Calculated properties

Formula & Space group & System & Method & Remark & Result & experiment \\
\hline
MoNbSi$_2$C$_4$ & P3m1, trigonal & phosphorus substitutional on silicon (site 1 of 2), 1/8 substitution & r2SCAN+SOC & - & substitution energy 0.8 eV & - \\
CoV$_5$ & Cmmm, orthorhombic & - & MEAM (force field) & - & min. optical phonon freq. at Γ (imag. as negative) 118.0 1/cm & - \\
Pt$_8$La$_2$P & Cm, monoclinic & neutral antisite lanthanum on the platinum sublattice (site 2 of 5), simulation box of 33 atoms & DFT (r2SCAN) & doubtful: the result may have an error that comes from the set-up or the analysis & average nearest-neighbor outward relaxation at the defect site 0.306 Å & - \\
AgPt$_3$ & R$\bar{3}$m, rhombohedral & (11$\bar{2}$0) surface plane, 4.1 Å slab & DFT (r2SCAN) & - & average distance from each atom to its closest neighbor 2.651 Å; vertical distance between the film's topmost and bottommost nuclei 2.910 Å; minimum distance between any two atoms 2.531 Å & - \\
scheelite-type RbO$_4$I & - & (001) surface plane, 12.9 Å slab & SCAN & doubtful: it includes the strain energy of another functional's geometry & surface energy 0.2 J m-2 & - \\
hexagonal perovskite Nb$_4$Ba$_5$O$_{15}$ & - & gold substitutional on niobium (6-fold site), 1/4 substitution & optB86b-vdW & - & computed largest eigenvalue gap in the neighborhood of the Fermi level 1.720 eV; computed energy separation between the highest filled and lowest empty states 1.720 eV & undoped Nb4Ba5O15 (P-3m1): band gap = 3.59 eV (powder, UV-vis diffuse reflectance) \\
Cu2Cr3SbSe8 & R-3m & neutral H interstitial, 28-atom cell, from the pure elements & DFT (PBEsol) & - & ΔE$_f$ 0.6 eV & - \\
SnGaRu$_2$Sc$_4$ & R$\bar{3}$m, rhombohedral & neutral vacant scandium site (next to 1 Ga, 4 Ru, 6 Sc and 3 Sn), 32-atom simulation cell, with respect to the elemental phases & PET-OMAD-S (machine-learned potential) & - & ΔE$_f$ 1.6 eV & - \\
In$_3$ScY$_2$Se$_6$ & C2/m, monoclinic & (010) surface plane, 18.0 Å slab & hybrid DFT (HSE06) & - & surface energy 0.6 J m-2 & - \\
Cu$_2$SiS$_2$Se & Imm2, orthorhombic & (010) surface plane, 22.0 Å slab & vdW-DF-cx & doubtful: it includes the strain energy of another functional's geometry & surface energy 0.6 J m-2 & - \\
Al$_4$PtIr$_3$ & P4/mmm, tetragonal & - & PET-MAD-S 1.6 (machine-learned potential) & - & modulus of rigidity (Hill average) 71.63 GPa; Young's modulus E in the Hill approximation 191.0 GPa; elastic constant C$_{11}$ 328.4 GPa; elastic constant C$_{12}$ 100.7 GPa; elastic constant C$_{13}$ 179.1 GPa; elastic constant C$_{33}$ 187.3 GPa & - \\
Ir$_3$Sc$_5$ & P$\bar{1}$, triclinic & - & DFT (PBEsol) & - & near-Fermi-level density of states (DOS, window half-width ≈ 0.4 eV) 0.751 states/eV per atom & - \\
LaCo2SiP & I4mm & - & hybrid DFT (HSE06) & - & near-Fermi-level density of states (DOS, window half-width ≈ 0.4 eV) 0.352 states/eV per atom; spin polarization P close to the Fermi level -7.50 %; maximum atom-resolved spin moment 1.186 μB & - \\
Ir$_2$Y$_5$ & - & thin (001)-oriented layer, around 7 Å in thickness & HSE12+SOC & - & work function 3.0 eV & - \\
Ag2In & Pnma & (010) surface, 8.4 Å film & DFT (LDA) & doubtful & near-Fermi-level density of states (DOS, window half-width ≈ 0.2 eV) 0.311 states/eV per atom & - \\
SnAuSb & P2$_1$3, cubic & sulfur substitutional on antimony, 1/8 substitution & DFT (LDA) & - & near-Fermi-level density of states (DOS, window half-width ≈ 0.4 eV) 0.407 states/eV per atom & - \\
Hf$_2$CBi & P6$_3$/mmc, hexagonal & - & DFT (PBEsol) & - & average volume per atom 18 Å^3/atom & - \\
In$_2$CuAsS$_2$ & I$\bar{4}$m2, tetragonal & (100) surface plane, 6.1 Å slab & DFT (r2SCAN) & - & average distance from each atom to its closest neighbor 2.412 Å; vertical distance between the film's topmost and bottommost nuclei 4.838 Å; minimum distance between any two atoms 2.254 Å & - \\
CsTiO6I & P312 & (11-20) surface, 5.2 Å film & HISS+SOC & - & VBM depth below vacuum 8.7 eV & - \\
ordered In$_{0.5}$Al$_{0.5}$Sb & P$\bar{4}$m2, tetragonal & (100) surface plane, 15.7 Å slab & hybrid DFT (HSE06) & - & computed min. direct gap 1.259 eV & - \\
BiYO$_3$ & R$\bar{3}$, rhombohedral & (0001) surface plane, 14.8 Å slab & MS1 & - & EA 3.2 eV & - \\
ZnScMg$_2$ & F$\bar{4}$3m, cubic & neutral antisite scandium on the magnesium sublattice (next to 4 Mg and 4 Zn), 32-atom simulation cell, with respect to the elemental phases & DFT (r2SCAN) & - & ΔE$_f$ -0.1 eV & - \\
TaLaBa$_2$O$_6$ & R$\bar{3}$, rhombohedral & sodium substitutional on tantalum, 1/4 substitution & DFT (PBEsol) & - & maximum atom-resolved spin moment 0.439 μB & - \\
AlNi$_9$Hf$_2$ & P4/mmm, tetragonal & - & DFT (r2SCAN) & - & near-Fermi-level density of states (DOS, window half-width ≈ 0.4 eV) 0.634 states/eV per atom & - \\